First-principles data

formula	symmetry	method	average volume per atom [Å3/atom]	experiment
orthorhombic BaCaGa4O8	Imm2	r²SCAN	13.9	volume 14.01 Å³/atom (293 K, diffraction)